## tetragonal Ta2IrRu5Si4 (space group I4/mmm)
MACE-MPA-0 (machine-learned potential) results
average volume per atom: 13.8 Å^3/atom

## rhombohedral CaSrCd2 (space group R3m)
PET-OMat-S (machine-learned potential) results
remark: doubtful: it relaxed to a cell whose proportions differ from the given one's by over 8%
average volume per atom: 35.1 Å^3/atom

## rocksalt niobium monocarbide (space group Fm-3m)
WC results
average volume per atom: 11.1 Å^3/atom
expt.: volume 11.16 Å³/atom (diffraction)

## rhombohedral cadmium hafnate (space group R-3)
HSE06 hybrid DFT results
average volume per atom: 13.1 Å^3/atom

## triclinic ZrTiSi4 (space group P-1)
GGA-PBEsol results
average volume per atom: 15.2 Å^3/atom

## tetragonal ScTi2Fe3 (space group P4/mmm)
MACE-MPA-0 (machine-learned potential) results
average volume per atom: 13.7 Å^3/atom

## tetragonal HfAuN (space group I4/mmm)
r2SCAN meta-GGA results
average volume per atom: 16.1 Å^3/atom

## tetragonal Hf8Si (space group I4/mmm)
r2SCAN meta-GGA results
average volume per atom: 20.9 Å^3/atom

## rhombohedral Ti3Mo3Al2 (space group R32)
EAM (force field) results
average volume per atom: 17.2 Å^3/atom

## orthorhombic CdHg2Te3 (space group Cmc21)
r2SCAN meta-GGA results
average volume per atom: 35.5 Å^3/atom

## monoclinic molybdenum ditelluride (space group P21/m)
r2SCAN+D3(BJ) results
average volume per atom: 25.7 Å^3/atom
expt.: MoTe2 (P63/mmc): volume 24.96 Å³/atom (diffraction)

## triclinic Rb5K3Th2Se8 (space group P1)
r2SCAN meta-GGA results
average volume per atom: 39.5 Å^3/atom

## hexagonal Sc6IrAs2 (space group P-62m)
PET-MAD-S 1.6 (machine-learned potential) results
average volume per atom: 20.1 Å^3/atom

## orthorhombic SrScAgSe3 (space group Cmcm)
r2SCAN meta-GGA results
average volume per atom: 24.2 Å^3/atom

## TlCdBr3 (space group Pnma)
PET-OMAD-S (machine-learned potential) results
average volume per atom: 29.1 Å^3/atom
expt.: volume 29.86 Å³/atom (diffraction)

## hexagonal Ge5Si (space group P-62m)
SevenNet-l3i5 (machine-learned potential) results
average volume per atom: 23.3 Å^3/atom

## hexagonal ZrW2 (space group P63/mmc)
EAM (force field) results
average volume per atom: 18.5 Å^3/atom
expt.: ZrW2 (Fd-3m): volume 18.36 Å³/atom (diffraction)

## tetragonal Ti2WCu (space group P4/mmm)
r2SCAN meta-GGA results
average volume per atom: 15.2 Å^3/atom

## palmierite-type Ba3Nb2O8
r2SCAN meta-GGA results
average volume per atom: 17.4 Å^3/atom
expt.: volume 17.29 Å³/atom (diffraction)

## HfSeHBr (space group R3m)
MACE-MPA-0+D3(BJ) (machine-learned potential) results
average volume per atom: 18.8 Å^3/atom

## tetragonal Ti2RuB2 (space group P4/mbm)
r2SCAN+rVV10 results
average volume per atom: 10.8 Å^3/atom

## tetragonal Ta2Pt2AlIn (space group P-4m2)
r2SCAN+SOC results
average volume per atom: 19.1 Å^3/atom

## tetragonal Zr5RuCo4 (space group P4/mmm)
MACE-MPA-0 (machine-learned potential) results
average volume per atom: 16.6 Å^3/atom

## hexagonal HfMn2 (space group P63/mmc)
r2SCAN meta-GGA results
remark: doubtful
average volume per atom: 14.2 Å^3/atom
expt.: volume 14.79 Å³/atom (diffraction)